Simulation summary

chalcopyrite AgInSe2 [I-42d] by HSEsol -> calculated min. direct gap 0.85 eV; vs observed: band gap = 1.2 eV
α-SrSiO3 [C2/c] by B3LYP -> calculated min. direct gap 6.71 eV
tetragonal LiYF₄, r2SCAN-optimized structure by HSE06 -> calculated min. direct gap 10.34 eV; vs observed: band gap = 10.0 eV (scheelite)
hexagonal BaFe₁₂O₁₉ [#194] by HSEsol -> calculated min. direct gap 3.00 eV
monoclinic KAsSe₂ [#9] by r2SCAN0 -> calculated min. direct gap 3.31 eV
triclinic Fe₂B₂O₅ [#2] by rev-vdW-DF2 -> calculated min. direct gap 0.37 eV; vs observed: band gap = 3.6 eV (absorption edge from diffuse reflectance)
tetragonal Na₂ZnGe₂Se₆ [#140] by B3LYP -> calculated min. direct gap 2.91 eV
spinel Ag₂MoO₄ by B3LYP -> calculated min. direct gap 3.94 eV; vs observed: optical gap = 3.38 eV (the highest of five samples, the lowest being 3.30 eV, at an unstated temperature, by diffuse reflectance, on a powder)
monoclinic MgGa₂S₄ [#15] by r2SCANh -> calculated min. direct gap 3.31 eV
trigonal Pd₃P₂S₈ [#164] by HSEsol -> calculated min. direct gap 2.84 eV
rhombohedral NaInO₂ [#166] by optB86b-vdW -> calculated min. direct gap 2.13 eV; vs observed: band gap = 3.9 eV (powder)
ilmenite NiTiO3 [R-3] by rVV10 -> calculated min. direct gap 1.35 eV
orthorhombic Ag₈GeS₆ [#33] by r²SCAN -> calculated min. direct gap 0.94 eV; vs observed: band gap = 1.39 eV (single crystal, photocurrent quantum yield spectra)
CaSnSiO5 [C2/c] by BLYP -> calculated min. direct gap 3.09 eV
orthorhombic SrPbO3 [Pnma], on the r2SCAN structure by G₀W₀@r2SCAN, plus r2SCAN's shift by spin-orbit coupling -> calculated min. direct gap 1.56 eV; vs observed: band gap = 1.76 eV (optical)
cubic Mg₂Pb [#225], r2SCAN-optimized structure by LC-ωPBE -> calculated min. direct gap 4.25 eV
rocksalt AgCl [#225] by r2SCANh -> calculated min. direct gap 4.38 eV; vs observed: smallest direct gap = 5.1 eV (roughly, at an unstated temperature, from the absorption edge)
monoclinic TlGaSe₂ by PBEsol -> calculated min. direct gap 1.12 eV
cubic Rb₂SnBr₆ by PBE0 -> calculated min. direct gap 3.25 eV
orthorhombic Cs₂AgF₄ [#64] by HSE06 -> calculated min. direct gap 3.35 eV
cubic Y₂O₃, r2SCAN-optimized structure by HLE17 -> calculated min. direct gap 5.43 eV; vs observed: band gap = 5.5 eV (bixbyite)
Cs2AgBiCl6 double perovskite [Fm-3m], on the r2SCAN+rVV10 structure by HLE17 -> calculated min. direct gap 3.63 eV
monticellite (CaMgSiO4) [Pnma] by BLYP -> calculated min. direct gap 4.68 eV
orthorhombic Tb₄GaSbS₉ [#41], r2SCAN-optimized structure by r2SCAN0 (remark: 4f levels left out) -> calculated min. direct gap 4.08 eV; vs observed: band gap = 2.44 eV (orthorhombic)
tetragonal Sm₂Ti₂O₅S₂ [#139], r2SCAN-optimized structure by DD-RSH-CAM (remark: 4f levels left out) -> calculated min. direct gap 2.70 eV; vs observed: band gap = 2.1 eV
monoclinic Na₂Ti₆O₁₃ [#12], r2SCAN-optimized structure by LC-ωPBE -> calculated min. direct gap 10.10 eV; vs observed: band gap = 3.5 eV (powder)
KNb3O8 [Cmcm] by PBEsol -> calculated min. direct gap 2.72 eV
tetragonal NdVO₄, r2SCAN-optimized structure by LC-ωPBE (remark: 4f levels left out) -> calculated min. direct gap 9.99 eV; vs observed: optical gap = 3.72 eV (zircon, single crystal, 298 K, UV-vis absorption)
Sb5O7I [P21/c], on the r2SCAN+rVV10 structure by HSE06 with spin-orbit coupling -> calculated min. direct gap 3.36 eV; vs observed: optical gap = 3.3 eV (2MC, single crystal, 298 K, optical absorption edge)
cubic Sr(NO₃)₂ [#205] by PBE -> calculated min. direct gap 3.81 eV
monoclinic TiCl₄ [#14] by PBE -> calculated min. direct gap 3.51 eV
hexagonal Ba₃MgSb₂O₉ [#194] by HSE06, corrected for spin-orbit coupling -> calculated min. direct gap 4.94 eV